Relaxed structures from a DFT study of anatase TiO2 (I41/amd) with Ta on 3.12% of the Ti sites (9.1×10²⁰ cm⁻³); periodic array of neutral dopants, at the undoped r2SCAN lattice

They can include metastable forms, forms that only their symmetry keeps from distorting, and reference structures, such as a clean host or a free molecule. Many lattices were held, and may come from another functional.

A doped cell (64 O, 1 Ta and 31 Ti atoms), relaxed in r2SCAN on the undoped crystal's lattice:
96
Lattice="-7.5551 -7.5551 0 7.5551 -7.5551 0 0 -7.5551 9.58" pbc="T T T"
O -0.001 -14.168 0.793
O -3.778 -10.383 0.789
O 0 -10.386 0.793
O 3.777 -10.404 0.778
O -3.778 -6.616 0.789
O 0 -6.612 0.793
O 3.778 -6.595 0.778
O -0.001 -2.831 0.793
Ti 0 -12.276 1.197
Ti -3.777 -12.237 1.205
Ti -7.516 -8.499 1.191
Ti -3.778 -8.499 1.198
Ti -0.039 -8.499 1.191
Ta 3.777 -8.499 1.197
Ti -3.778 -4.761 1.204
Ti 0 -4.721 1.197
O -1.89 -12.276 1.602
O 1.89 -12.278 1.602
O -5.662 -8.499 1.605
O -1.893 -8.499 1.605
O 1.874 -8.498 1.617
O 5.681 -8.499 1.617
O -1.89 -4.722 1.602
O 1.89 -4.721 1.602
O 0.007 -16.056 3.194
O -3.778 -12.276 3.181
O 0 -12.277 3.185
O 3.777 -12.28 3.181
O -3.777 -8.499 3.185
O -0.007 -8.5 3.194
O 3.778 -8.499 3.209
O 0 -4.721 3.185
Ti 1.898 -16.055 3.61
Ti -1.886 -12.277 3.589
Ti 1.886 -12.277 3.589
Ti -1.898 -8.499 3.609
Ti -1.886 -4.721 3.589
Ti 1.886 -4.723 3.589
Ti -1.847 -16.054 3.651
Ti 1.847 -8.5 3.652
O -1.887 -14.164 4.003
O 1.887 -14.165 3.999
O -5.667 -10.39 3.999
O -1.889 -10.39 3.999
O 1.889 -10.39 4.003
O 5.666 -10.39 4.003
O -1.888 -6.609 3.999
O 1.888 -6.609 4.003
O -1.876 -16.054 5.592
O 1.895 -16.055 5.582
O -5.668 -12.277 5.583
O -1.887 -12.276 5.583
O 1.887 -12.278 5.583
O 5.669 -12.278 5.583
O -1.895 -8.499 5.583
O 1.876 -8.5 5.591
Ti 1.874 -17.946 5.981
Ti -5.668 -14.151 5.995
Ti -1.886 -14.151 5.995
Ti 1.874 -14.163 5.981
Ti -1.873 -10.391 5.982
Ti 1.887 -10.403 5.994
Ti 5.669 -10.403 5.994
Ti -1.873 -6.609 5.982
O 0 -17.944 6.392
O -3.777 -14.171 6.393
O -0.001 -14.165 6.392
O 3.778 -14.152 6.384
O -3.778 -10.403 6.384
O 0.001 -10.389 6.392
O 3.778 -10.383 6.392
O 0.001 -6.61 6.392
O -1.887 -17.944 7.976
O 1.887 -17.944 7.972
O -5.668 -14.164 7.977
O -1.887 -14.165 7.977
O 1.887 -14.165 7.972
O 5.668 -14.166 7.972
O -1.887 -10.388 7.972
O 1.887 -10.389 7.976
Ti 3.776 -14.123 8.324
Ti -3.779 -10.43 8.324
Ti -0.001 -21.719 8.386
Ti -0.001 -17.946 8.386
Ti -3.778 -14.175 8.366
Ti 0 -14.164 8.386
Ti -0.001 -10.39 8.386
Ti 3.777 -10.379 8.366
O 0 -19.832 8.791
O -3.778 -16.055 8.788
O -0.002 -16.054 8.793
O 3.777 -16.055 8.766
O -3.777 -12.284 8.782
O 0 -12.277 8.791
O 3.778 -12.27 8.781
O 0.003 -8.499 8.793
